Computed values

Compound, Space group, System, Method, Result, experiment
Al4N3P, Pm, +3% equibiaxial strain in (001), HSE06, lattice constant a 5.445 Å; b-axis length 3.372 Å; unit-cell parameter c 5.637 Å; theoretical density 2.903 g cm⁻³; average nearest-neighbor distance 1.967 Å; shortest Al–neighbor distance in the first coordination shell 1.866 Å, -
Ti3Mo2, R-3m, -, r2SCAN, lattice constant a 4.493 Å; unit-cell parameter c 13.89 Å; theoretical density 6.880 g cm⁻³; average nearest-neighbor distance 2.641 Å, -
wurtzite AlN, P63mc, -0.75% equibiaxial strain in (11-20), r2SCAN, lattice constant a 3.093 Å; unit-cell parameter c 4.941 Å; theoretical density 3.305 g cm⁻³; average nearest-neighbor distance 1.880 Å; shortest Al–neighbor distance in the first coordination shell 1.880 Å; largest Al–ligand distance in the first coordination shell 1.892 Å, "unstrained AlN (point group 6mm, P63mc): density 3.26 g/cm³; unstrained AlN (wurtzite, P63mc): a = 3.111, c = 4.978 Å (bulk macrocrystals)"
Al4RhSrSi2, P4/mmm, -, r2SCAN, lattice constant a 4.199 Å; unit-cell parameter c 8.319 Å; theoretical density 4.015 g cm⁻³; average nearest-neighbor distance 2.572 Å, -
Tl2MnSnTe4, I-42m, -, r2SCAN, lattice constant a 8.648 Å; unit-cell parameter c 7.129 Å; theoretical density 6.807 g cm⁻³; average nearest-neighbor distance 2.976 Å, a = 8.45 Å
zircon-type HfSiO4, -, -2% uniaxial strain parallel to [110], r2SCAN, lattice constant a 6.557 Å; unit-cell parameter c 5.987 Å; theoretical density 6.987 g cm⁻³; average nearest-neighbor distance 1.703 Å; shortest O–neighbor distance in the first coordination shell 1.622 Å; largest O–ligand distance in the first coordination shell 1.622 Å, "unstrained HfSiO4 (hafnon (zircon type), I41/amd): a = 6.572, c = 5.963 Å (synthetic); unstrained HfSiO4 (zircon type (hafnon), I41/amd): density 6.97 g/cm³ (synthetic)"
delafossite CuLaO2, R-3m, +3% uniaxial strain parallel to [11-20], HSE06, lattice constant a 3.838 Å; unit-cell parameter c 16.91 Å; theoretical density 5.312 g cm⁻³; average nearest-neighbor distance 1.962 Å; shortest La–neighbor distance in the first coordination shell 2.427 Å; largest La–ligand distance in the first coordination shell 2.471 Å, "unstrained CuLaO2 (R-3m): a = 3.83, c = 17.1 Å (diffraction)"
AlCuTe2, Pm, at 0.5 gigapascals, rVV10, lattice constant a 4.170 Å; b-axis length 4.149 Å; unit-cell parameter c 6.131 Å; theoretical density 5.415 g cm⁻³; average nearest-neighbor distance 2.667 Å, "AlCuTe2 (chalcopyrite, I-42d) at ambient pressure: density 5.5 g/cm³"
CuScSi, P63/mmc, +1.6% equibiaxial strain in (0001), r2SCAN, lattice constant a 4.102 Å; unit-cell parameter c 6.627 Å; theoretical density 4.698 g cm⁻³; average nearest-neighbor distance 2.542 Å; shortest Sc–neighbor distance in the first coordination shell 2.890 Å; largest Sc–ligand distance in the first coordination shell 2.890 Å, "unstrained CuScSi (TiNiSi type, Pnma): density 4.81 g/cm³ (X-ray density, X-ray diffraction)"
antifluorite Li2Te, -, -, PBEsol, lattice constant a 6.446 Å; theoretical density 3.508 g cm⁻³; average nearest-neighbor distance 2.791 Å; mean separation ⟨d⟩ between lithium and its 4 closest neighbors 2.791 Å, "a = 6.517 Å (antifluorite), density 3.39 g/cm³ (fluorite, X-ray)"
K3VO4, I-42m, -, r2SCAN, lattice constant a 5.596 Å; unit-cell parameter c 10.27 Å; theoretical density 2.398 g cm⁻³; average nearest-neighbor distance 2.066 Å, "a = 5.93, c = 8.11 Å (diffraction)"
Ga2HgSe2Te2, C2, -, HSE06, lattice constant a 8.375 Å; b-axis length 11.32 Å; unit-cell parameter c 5.991 Å; theoretical density 6.043 g cm⁻³; average nearest-neighbor distance 2.533 Å; angle between the a and c axes of the conventional cell 133.2 °, -
Mg4ZnO5, Immm, at 2 GPa, r2SCAN, lattice constant a 2.969 Å; b-axis length 4.195 Å; unit-cell parameter c 14.84 Å; theoretical density 4.360 g cm⁻³; average nearest-neighbor distance 2.088 Å; shortest Mg–neighbor distance in the first coordination shell 2.077 Å, -
MgCdSi2P4, I-4, -, r2SCAN, lattice constant a 5.702 Å; unit-cell parameter c 10.36 Å; theoretical density 3.125 g cm⁻³; average nearest-neighbor distance 2.329 Å, -
AuMgSr2, Amm2, -, r2SCAN, lattice constant a 4.596 Å; b-axis length 4.807 Å; unit-cell parameter c 12.22 Å; theoretical density 4.878 g cm⁻³; average nearest-neighbor distance 3.091 Å, -
SrO2, Immm, -, HSE06, lattice constant a 4.209 Å; b-axis length 4.450 Å; unit-cell parameter c 4.907 Å; theoretical density 4.323 g cm⁻³; average nearest-neighbor distance 1.841 Å; shortest Sr–neighbor distance in the first coordination shell 2.563 Å, SrO2 (I4/mmm): density 4.78 g/cm³